Computed values

1. cesium hexafluorozirconate (Cs$_2$ZrF$_6$) [P-3m1, No. 164]: PBEsol calculated band gap E$_g$ 7.11 eV
2. potassium tetrafluoroaluminate (KAlF$_4$) [I-4m2, No. 119], strontium atom occupying a potassium lattice site, 1 in 8: PET-OMat-S (machine-learned potential) substitutional energy -1.23 eV
3. TaNbCN [P3m1], (11-20) surface, 6.0 Å film: r2SCAN mean density of states in a window of roughly ±0.2 eV centred on E$_F$ 0.473 states/eV per atom
4. galena (lead(II) sulfide) [Fm-3m, No. 225]: PBE enthalpy of formation -0.56 eV atom⁻¹; vs measured: formation enthalpy -98.3 kJ/mol (cubic, 298 K)
5. CuPt-ordered In$_{0.5}$Ga$_{0.5}$Sb(11-20) slab [R3m, No. 160], 4.5 Å film: r2SCAN+D4 valence band maximum below the vacuum level 5.02 eV
6. ordered Hf$_{0.875}$Zr$_{0.125}$C [C2/m, No. 12], nitrogen atom occupying a carbon lattice site (site 3 of 5), 12.5% N: PBE mean density of states in a window of roughly ±0.4 eV centred on E$_F$ 0.152 states/eV per atom
7. ordered PbS$_{0.5}$Se$_{0.5}$(11-20) slab [P3m1, No. 156], 10.4 Å film: TPSS electron affinity χ 3.92 eV
8. Sb2Se3 [Pnma], sheet, 1 layer: PBE+D3 cleavage energy E$_{cl}$ 0.43 J/m²
9. Ge$_4$SiC [P3m1, No. 156], aluminum atom occupying a germanium lattice site (site 4 of 4), 1 in 16: LDA mean density of states in a window of roughly ±0.4 eV centred on E$_F$ 0.155 states/eV per atom
10. WSeTe, freestanding sheet: r2SCAN (remark: doubtful) electron affinity χ 4.08 eV
11. Sr$_6$CaLa$_7$ [Pm, No. 6]: PBEsol mean Ca–neighbor distance (12 nearest neighbors) 3.781 Å, mean La–neighbor distance (12 nearest neighbors) 3.823 Å
12. RuNi, (110) surface slab, about 9 Å thick ({100} on the underlying cubic axes), with Al for the outermost Ru: PBE work function 4.40 eV
13. Li$_2$VO$_2$ [C2/m, No. 12]: PBE maximum local spin moment 2.813 μ_B
14. zirconium germanate (ZrGeO$_4$) [Pmn2$_1$, No. 31]: PBE volume per atom 18.8 Å³/atom; vs measured: ZrGeO4 (I41/a): volume 10.41 Å³/atom (diffraction)
15. In$_6$Ga$_2$Se$_5$S$_3$, freestanding sheet: PBE enthalpy of formation -0.54 eV atom⁻¹
16. rock-salt AgCl [Fm-3m]: PBE volume per atom 22.1 Å³/atom; vs measured: volume 21.33 Å³/atom (diffraction)